Task: estimate the r2SCAN+rVV10 result for Ni substituting for Pt (site 3 of 5) in Mg3Pt12Bi in P4/mmm (1 in 24) (remark: doubtful).
Answer: total spin moment ms of the cell 1.76 μ_B

Q: What does HSE12s give for PbGe₂Se₃ in Cmcm, #63?
A: The calculated E_gap is 0.00 eV.

Q: What does r2SCAN+D3(BJ) give for the NaSO₄ (001) surface in P1̄, #2 (11.5 Å film)?
A: The electron affinity (EA) is 3.10 eV.

Q: What does MACE-MPA-0 (machine-learned potential) give for ZrCrAlC in P-6m2?
A: The modulus of rigidity (Hill average) is 86.29 GPa, the isotropic Young's modulus in the Voigt–Reuss–Hill (VRH) scheme is 218.3 GPa, the second-order elastic constant C11 is 237.1 GPa, the second-order elastic constant C12 is 78.57 GPa, the second-order elastic constant C13 is 129.0 GPa and the second-order elastic constant C33 is 265.5 GPa.

Q: What does r²SCAN give for a neutral Va_Hf center in ordered HfTa₀.₅Nb₀.₅C₂ in R3̄m, #166 (32-atom cell)?
A: The average outward displacement of the defect's nearest neighbors is 0.065 angstrom and the displacement d_max of the most displaced host atom is 0.081 angstrom.

Task: estimate the r²SCAN result for the (001) surface of Pt₂Ni intermetallic in I4₁/amd, #141 (17.1 Å film).
Answer: E_vac − EF 5.41 eV

Q: What does LDA give for the lacunar spinel Ti₄GaS₈ (001) surface (9.8 Å film)?
A: The DOS near EF (about ±0.2 eV) is 0.511 states/eV per atom.

Q: What does r²SCAN give for hafnium aluminum phosphide (Hf₃AlP) in Cmcm, #63?
A: The DOS near EF (about ±0.4 eV) is 0.593 states/eV per atom.

Q: What does HSE12 give for SnGe₂Si₄C₃ in Cm, #8?
A: The calculated E_gap is 0.00 eV.

Q: What does HISS give for magnesium bismuth oxide (MgBi₂O₆) in P4₂/mnm, #136 (remark: doubtful)?
A: The calculated width of the largest electronic gap close to EF is 2.319 eV.
In the lab, it shows an optical gap of 1.8 eV (at an unstated temperature, on a degenerate n-type polycrystal).

Task: estimate the PBEsol+DMFT result for a neutral Va_O center (3-fold site) in CaNi₂P₂O₈ in R3̄, #148 (52-atom cell).
Answer: maximum long-time d-shell magnetic moment in the paramagnetic phase 1.882 μ_B and largest instantaneous d-shell magnetic moment 1.914 μ_B

Q: What does HISS give for the (101̄0) surface of hafnium indium nitride (Hf₆In₂N) in P3̄m1, #164 (10.8 Å film)?
A: The calculated E_gap is 0.00 eV.

Q: What does PET-OMat-S (machine-learned potential) give for Mo₄Ru₅Rh₃Co₄ intermetallic in Fmm2, #42?
A: The E_f is -0.04 eV per atom.

Task: estimate the HSE12+SOC result for strontium titanium nitride (SrTiN₂) in P4/nmm, #129.
Answer: calculated E_gap 2.36 eV
Measurements on SrTiN2 (P4/nmm) find a band gap of 1.63 eV (polycrystal, optical absorption edge).

Q: What does GGA-PBEsol give for ordered Ta₀.₇₅Nb₀.₂₅C in Pm3̄m, #221?
A: The DOS near EF (about ±0.4 eV) is 0.324 states/eV per atom and the mixing energy relative to NbC and TaC in the Fm3̄m structure is -1.680 meV per atom.

Task: estimate the HSE result for the CoGeTe (001) surface in Pbca, #61 (16.5 Å film).
Answer: calculated lowest direct band-gap energy E_dir 0.939 eV
When bulk CoGeTe (orthorhombic, Pbca) is measured, the band gap is 0.6 eV (approximate).

Q: What does r²SCAN give for the (010) surface of TiMo₁₁ intermetallic in Cmmm, #65 (6.6 Å film)?
A: The average nearest-neighbor distance ⟨dNN⟩ is 2.668 angstrom, the slab thickness between the outermost nuclei is 4.379 angstrom and the minimum interatomic distance is 2.640 angstrom.

Q: What does GGA-PBEsol give for BaSe2 in C2/c (remark: doubtful)?
A: The static relative permittivity is 15.4.

Task: estimate the r²SCAN result for the (110) surface of VNiGa₂ intermetallic in P4/mmm, #123 (7.7 Å film).
Answer: E_vac − EF 4.54 eV

Q: What does GGA-PBEsol give for a neutral Va_C center (site 2 of 4) in ordered Si₃.₅Ge₁.₅C₂ in P1, #1 (28-atom cell)?
A: The DOS near EF (about ±0.4 eV) is 0.174 states/eV per atom.

Task: estimate the GGA-PBEsol result for the ordered Sr₀.₇₅Ca₀.₂₅S (110) surface in P4/mmm, #123 (11.8 Å film).
Answer: calculated lowest direct band-gap energy E_dir 2.333 eV

Task: estimate the HSE result for MoPd₆Al intermetallic in P4/mmm, #123.
Answer: DOS near EF (about ±0.4 eV) 0.306 states/eV per atom, spin polarisation in the vicinity of the Fermi level 50.52 % and maximum local spin moment 1.328 μ_B

Task: estimate the GGA-PBEsol result for ordered Mg₀.₅Cd₀.₅CuO₂ in Cmmm, #65.
Answer: calculated E_gap 0.00 eV

Q: What does HSE give for a Sn_In center in gold indium germanide (Au₅InGe) in P4/mmm, #123 (1 in 4)?
A: The DOS near EF (about ±0.4 eV) is 0.267 states/eV per atom.